Computed values

the study of doping limits (r2SCAN, against HSE06's band edges) predicts that SrIn2S4 (strontium indium sulfide) in No. 70 has a p-type pinning energy relative to the VBM of 0.46 eV.

r2SCAN+rVV10 predicts that MgRe2N4 (magnesium rhenium nitride) in No. 58 has a formation energy of -0.59 eV atom⁻¹.

r2SCAN predicts that a neutral N vacancy in Zn6Sc5N9 in P-3m1 has a net moment change per monovacancy (ΔM_vac) of 1 Bohr magnetons.

r2SCAN+rVV10 gives Cs4PdTe2Br2 in No. 65 an average volume per atom of 38.4 Å³/atom.

r2SCAN gives ZrTaIr2GeSb in No. 115 an average volume per atom of 19.5 Å³/atom.

r2SCAN gives a neutral O-site vacancy in K5ErMo4O16 (potassium erbium molybdenum oxide) in No. 15 (O-rich conditions) a defect formation energy of 4.69 eV.

r2SCAN gives Ti3WAl2Si6 in Cm a computed energy gap of 0.00 eV.

r2SCAN+rVV10 gives the (010) facet of InAlP2 (indium aluminum phosphide) in No. 26 a surface energy γ of 0.85 J m-2.

r2SCAN gives Ca4MgSe5 (calcium magnesium selenide) in No. 87 a formation energy of -2.13 eV atom⁻¹.

RPBE predicts that the Ga-Sn-Bi compound GaSn2Bi in No. 122 (remark: on (112)) has an electrochemical double layer capacitance per unit area at the RPBE level of 12.6 μF/cm² and a RPBE potential of zero charge U_PZC of -0.92 V.

r2SCAN gives a neutral Nb-site vacancy in Na3Ca2NbO6 (sodium calcium niobium oxide) in No. 70 (Nb-rich conditions) a defect formation energy of 16.67 eV.

r2SCAN+rVV10 predicts that RbLi2Sc3O6 (rubidium lithium scandium oxide) in No. 160 has a computed energy gap of 4.12 eV.

PBEsol predicts that Cs2BiGaGeSe3 in P-1 has a modulus of rigidity of 5 GPa and a Young's modulus E of 14 GPa.

r2SCAN+U predicts that Mg8Ni15PdO24 (magnesium nickel palladium oxide) in No. 35 has a magnetization M of 0.00 μ_B/atom.

r2SCAN gives the (21-31) facet of Mg13GeTe7Se7 in No. 146 a surface energy γ of 0.47 J m-2.

r2SCAN+rVV10 predicts that the (110) surface of Os2TaAl in Fm-3m has a vacuum work function of 4.87 eV.

r2SCAN+rVV10 predicts that GdCd7Zn8AsTe7Se8 in No. 160 (anion: Se) has a ΔE_hydrolysis (to H2Se) of -0.22 eV per H₂O.

r2SCAN predicts that Sc2Hf3Ir3Cu2Sn2Sb3 in No. 160 has a bulk modulus of 133 GPa.

r2SCAN gives YCu2ScO4 (yttrium copper scandium oxide) in No. 166 an electron density-of-states effective mass of 2.02 mₑ, a hole DOS mass of 15.56 mₑ, an averaged hole mass from the r2SCAN meta-GGA of 2.90 mₑ, a smallest splitting between the lowest and next conduction bands near the conduction band minimum of 0.68 eV, an effective electron mass m_n* in the direction of lowest mass of 0.78 mₑ and an effective electron mass m_n* in the direction of largest mass of 1.04 mₑ.

r2SCAN+rVV10 predicts that Cs2Ca6Ag2SnSb3 in No. 99 has a formation energy of -0.82 eV atom⁻¹.

r2SCAN+rVV10 gives Ba2InAs2F in I-42d a ρ of 5.43 g/cm³, an energy relative to competing phases of 101 meV atom⁻¹ and an E_coh per atom of 4.12 eV atom⁻¹.

r2SCAN+rVV10 gives Ca2Y2Te5 (calcium yttrium telluride) in No. 164 a ρ of 4.95 g/cm³, an energy relative to competing phases of 42 meV atom⁻¹ and an E_coh per atom of 4.60 eV atom⁻¹.

r2SCAN predicts that baryte (BaSO4) has an average volume per atom of 14.5 Å³/atom. When it is measured, the volume is 14.46 Å³/atom (diffraction).

r2SCAN predicts that TaCu3Po3Se in R3m has a modulus of rigidity of 21 GPa and a Young's modulus E of 52 GPa.

r2SCAN+rVV10 gives Nb2Mo3O14 (niobium molybdenum oxide) in No. 44 a formation energy of -2.37 eV atom⁻¹.

r2SCAN predicts that the (010) surface of YBiTeO6 in P212121 has an E_vac − E_VBM of 5.85 eV.

r2SCAN gives SrCaTiO4 (strontium calcium titanium oxide) in No. 129 a formation energy of -3.34 eV atom⁻¹.

r2SCAN gives the (001) facet of Co2Ni5Ga4Sb4 (cobalt nickel gallium antimonide) in No. 12 an adsorption energy of intact CH4 (r²SCAN) of -0.07 eV.

r2SCAN predicts that Li6Zn6SbO4(AsO4)5 in P1 has a magnetization M of 0.00 μ_B/atom.

r2SCAN gives NbVC2 (niobium vanadium carbide) in No. 194 a modulus of rigidity of 196 GPa and a Young's modulus E of 486 GPa.

r2SCAN gives TaSiS in No. 129 a formation energy of -0.69 eV atom⁻¹.

PBEsol gives Y4GaTe3 (yttrium gallium telluride) in No. 13 an average volume per atom of 27.6 Å³/atom.